Calculated properties

## gamma-TeO2 (space group P212121), +1% uniaxial strain along [001]
HSE06 hybrid DFT results
volume: 16.4 Å³/atom
measured: unstrained TeO2 (P212121): volume 15.23 Å³/atom (diffraction)